DFT results

Formula & Space group & measured & Theory & Result \\
\hline
CsZnPdF6 & #74 & - & HSE & sizes of the largest moments within atomic spheres (Pd) 0.60 μB \\
SrRhF6 & R-3 & - & HSE & sizes of the largest moments within atomic spheres (Rh) 0.62 μB \\
RbYVBr$_{6}$ & P$\bar{3}$1c, No. 163 & - & HSE & sizes of the largest moments within atomic spheres (V) 2.60 μB \\
Ag2MoCl6 & P-1 & - & HSE & sizes of the largest moments within atomic spheres (Mo) 1.39 μB \\
FeIn$_{2}$Cl$_{8}$ & C2/m, No. 12 & - & HSE & sizes of the largest moments within atomic spheres (Fe) 3.62 μB \\
Cu3Ni(OH)6Br2 & R-3m & - & HSE & sizes of the largest moments within atomic spheres (Ni) 1.73 μB; sizes of the largest moments within atomic spheres (Cu) 0.77 μB \\
CsCoBr$_{4}$ & I4$_{1}$22, No. 98 & - & HSE & sizes of the largest moments within atomic spheres (Co) 2.88 μB; sizes of the largest moments within atomic spheres (Br) 0.15 μB \\
sodium iron trifluoride (NaFeF$_{3}$) & Cmcm, No. 63 & NaFeF3 (Pnma): ordered moment 4.25 μB (for Fe, at 2 K, by neutron diffraction, on a powder) & HSE & sizes of the largest moments within atomic spheres (Fe) 3.48 μB \\